Computed values

crystal & space group & system & theory & remark & result & measured \\
\hline
ScSH & P-6m2 & - & PET-OMat-S (machine-learned potential) & - & volume 12.5 Å³ per atom & - \\
stannite Cu2HgSnSe4 & I-42m, #121 & - & r²SCAN+D3(BJ)-ATM+SOC & - & calculated band gap 0.00 eV & band gap = 0.17 eV (tetragonal) \\
Nb2TiMo & Cmm2 & - & HISS & - & density of states within about 0.2 eV of the Fermi level 0.992 states/eV per atom; mean Fermi velocity 3.679 10⁵ m/s & - \\
Mg2Ge2P3N & C2 & - & DFT-PBEsol & - & shear modulus (Hill average) 34.90 GPa; Young's modulus (Hill average) 91.51 GPa; highest zone-centre vibration of the computed cell 594.3 cm⁻¹; energy of mixing from MgGeP2 and MgGeN2 in the I-42d structure 63.22 meV/atom; Poisson's ratio (Hill average) 0.311; longitudinal speed of sound in a polycrystal 6.178 km/s & - \\
monoclinic ZnV2O6 & C2, #5 & under biaxial strain of -1.5% in the (100) plane & B3LYP & - & calculated band gap 4.25 eV & unstrained ZnV2O6 (C2/m): band gap = 2.09 eV (powder, diffuse reflectance) \\
monoclinic Sr2YAgTe4 & P2/m, #10 & - & r²SCAN+SOC & - & formation energy -1.49 eV per atom & - \\
tetragonal HfZrNb2Ge2 & I4mm, #107 & - & DFT-PBEsol & - & lowest optical phonon at the zone centre (negative if imaginary) 100.8 cm⁻¹ & - \\
Mg3HgSe2Te2 & P3m1 & on the lattice of Cd3HgSe2Te2 & PET-OMat-S (machine-learned potential) & - & lowest optical phonon at the zone centre (negative if imaginary) 25.52 cm⁻¹ & - \\
hexagonal NbAl & P6_3/mmc, #194 & - & PET-OMAD-S (machine-learned potential) & - & shear modulus (Hill average) 47.14 GPa; Young's modulus (Hill average) 127.0 GPa; elastic constant C11 179.2 GPa; elastic constant C12 143.8 GPa; elastic constant C13 77.71 GPa; elastic constant C33 288.3 GPa & - \\
tetragonal VRuCo2 & P4/mmm, #123 & - & SOGGA & - & lowest optical phonon at the zone centre (negative if imaginary) 184.0 cm⁻¹ & - \\
NbPd6Sb & P4/mmm & - & DFT-PBEsol & - & density of states within about 0.2 eV of the Fermi level 0.621 states/eV per atom; shear modulus (Hill average) 70.46 GPa; Young's modulus (Hill average) 188.6 GPa; elastic constant C11 277.5 GPa; elastic constant C12 134.9 GPa; elastic constant C13 162.4 GPa & - \\
Hg3Te2I2 & I213 & - & MS1 & - & electron effective mass 0.27 electron masses & - \\
tetragonal Ta4WTi & P4/mmm, #123 & - & DFT-PBEsol & - & lowest optical phonon at the zone centre (negative if imaginary) 55.09 cm⁻¹; resistivity from phonons at 300 K (in the basal plane) 33.56 μΩ cm; resistivity from phonons at 300 K (along c) 45.84 μΩ cm; electron-phonon coupling constant λ 1.545; electrons' mean free path at 300 K 1.693 nm & - \\
half-Heusler HfPtGe & - & - & optB88-vdW & - & volume 19.7 Å³ per atom & - \\
tetragonal Li3InAl2Se6 & I-4, #82 & - & DFT-r2SCAN & - & volume 24.2 Å³ per atom & - \\
tetragonal NaAlI4 & I-4, #82 & - & DFT-PBEsol & doubtful & hole mass (harmonic mean over directions) 2.210 m_e & - \\
ScAgGa & P-6m2 & - & DFT-PBEsol & - & lowest optical phonon at the zone centre (negative if imaginary) 93.44 cm⁻¹ & - \\
monoclinic SnSi2Ge2 & Cm, #8 & - & rev-vdW-DF2 & - & calculated band gap 0.17 eV & - \\
beta-Y2Si2O7 & C2/m, #12 & - & r²SCAN+D3(BJ) & without LO-TO splitting & highest zone-center phonon 1087 cm⁻¹ & - \\
tetragonal Sc4NiCu3 & P4/mmm, #123 & - & r²SCAN+rVV10 & - & calculated band gap 0.00 eV & - \\
rhombohedral LaAgNiZn & R3m, #160 & - & PET-OMat-S (machine-learned potential) & - & lowest optical phonon at the zone centre (negative if imaginary) 90.90 cm⁻¹ & - \\
monoclinic Ta2Ti4CN2 & C2, #5 & - & DFT-PBEsol & - & phonon-limited resistivity at 300 K 80.8 μΩ cm & - \\
BiSbAs2 & R3m & +1% uniaxial strain along [1-100] & optPBE-vdW & - & calculated band gap 0.00 eV & - \\
orthorhombic YGe3 & Cmcm, #63 & under biaxial strain of +1.6% in the (010) plane & DFT-r2SCAN & without LO-TO splitting & highest zone-center phonon 257 cm⁻¹ & - \\